Calculated properties

Task: estimate the GGA-PBE result for ordered PbS₀.₈Se₀.₂ [R3̄m].
Answer: lattice parameter a 4.277 Å, unit-cell parameter c 52.39 Å, mass per unit volume 7.462 g/cm³, ⟨dNN⟩ 3.016 Å, minimum first-shell distance around Se 3.087 Å and d_max from Se to its first coordination shell 3.087 Å

Task: estimate the r²SCAN result for AlBN₂ [P3m1].
Answer: lattice parameter a 2.850 Å, unit-cell parameter c 13.98 Å, mass per unit volume 3.335 g/cm³ and ⟨dNN⟩ 1.652 Å

Q: What does r²SCAN give for TiNbCo6 [P4/mmm] (+1.5% biaxial strain in the (001) plane)?
A: The lattice parameter a is 3.628 Å, the unit-cell parameter c is 7.024 Å, the mass per unit volume is 8.880 g/cm³, the ⟨dNN⟩ is 2.516 Å, the minimum first-shell distance around Nb is 2.543 Å and the d_max from Nb to its first coordination shell is 2.565 Å.

Q: What does GGA-PBEsol give for the Mn-Fe-Ni compound MnFeNi₂ [Pmmm] ((010) biaxial strain, ε = -1.5%)?
A: The lattice parameter a is 2.440 Å, the lattice parameter b is 3.587 Å, the unit-cell parameter c is 4.875 Å, the mass per unit volume is 8.882 g/cm³, the ⟨dNN⟩ is 2.423 Å and the minimum first-shell distance around Fe is 2.437 Å.

Task: estimate the PBE+D3(BJ) result for 1T'-tantalum(IV) telluride ((001) biaxial strain, ε = +1.6%).
Answer: lattice parameter a 14.72 Å, lattice parameter b 3.663 Å, unit-cell parameter c 9.233 Å, mass per unit volume 9.324 g/cm³, ⟨dNN⟩ 2.746 Å and minimum first-shell distance around Te 2.673 Å
Experiment gives TaTe2 (C2/m) a = 14.76, b = 3.63, c = 9.32 Å (X-ray diffraction at room temperature, on the paper's own axes). Experiment gives unstrained TaTe2 (monoclinic, C2/m) a density of 9.4 g/cm³ (298 K).

Task: estimate the GGA-PBE result for LiLa₂RuO₆ (lithium lanthanum ruthenium oxide) [P2₁/c] (remark: not the ground state).
Answer: lattice parameter a 5.561 Å, lattice parameter b 5.779 Å, unit-cell parameter c 9.621 Å, mass per unit volume 6.330 g/cm³, ⟨dNN⟩ 2.071 Å and β (conventional cell) 125.2 deg
When it is measured, a = 5.553, b = 5.601 Å (295 K, powder X-ray diffraction, on the paper's own axes).

Task: estimate the GGA-PBE result for Ti₃NiSi₄ (titanium nickel silicide) [Pmc2₁] ((001) biaxial strain, ε = -1%).
Answer: lattice parameter a 3.611 Å, lattice parameter b 9.520 Å, unit-cell parameter c 6.635 Å, mass per unit volume 4.582 g/cm³, ⟨dNN⟩ 2.434 Å and minimum first-shell distance around Si 2.371 Å

Q: What does GGA-PBEsol give for D022 VNi₃ (at 6 GPa)?
A: The lattice parameter a is 3.459 Å, the unit-cell parameter c is 7.064 Å, the mass per unit volume is 8.922 g/cm³ and the ⟨dNN⟩ is 2.446 Å.
As measured, VNi3 (TiAl3 type (DO22), I4/mmm) at ambient pressure has a = 3.55 Å.

Q: What does rVV10 give for SnTiS₂Se₂ [P3m1] ((0001) biaxial strain, ε = +0.5%)?
A: The lattice parameter a is 3.705 Å, the unit-cell parameter c is 11.86 Å, the mass per unit volume is 4.578 g/cm³, the ⟨dNN⟩ is 2.592 Å, the minimum first-shell distance around Ti is 2.476 Å and the d_max from Ti to its first coordination shell is 2.646 Å.

Q: What does GGA-PBE give for ordered Sn₀.₄Si₀.₆C [Cm] (+1.2% [010] uniaxial strain)?
A: The lattice parameter a is 10.88 Å, the lattice parameter b is 3.324 Å, the unit-cell parameter c is 8.087 Å, the mass per unit volume is 4.981 g/cm³, the ⟨dNN⟩ is 1.955 Å and the minimum first-shell distance around C is 1.875 Å.

Q: What does GGA-PBEsol give for ordered PbS₀.₅Se₀.₅ [P4/mmm]?
A: The lattice parameter a is 4.247 Å, the unit-cell parameter c is 6.002 Å, the mass per unit volume is 8.057 g/cm³, the ⟨dNN⟩ is 3.001 Å, the minimum first-shell distance around S is 3.001 Å and the d_max from S to its first coordination shell is 3.003 Å.

Task: estimate the GGA-PBEsol result for B2 AuZn [Pm3̄m].
Answer: lattice parameter a 3.129 Å, mass per unit volume 14.21 g/cm³, ⟨dNN⟩ 2.710 Å, minimum first-shell distance around Zn 2.710 Å and d_max from Zn to its first coordination shell 2.710 Å
Measurements on AuZn (Pm-3m) find a = 3.19 Å (diffraction).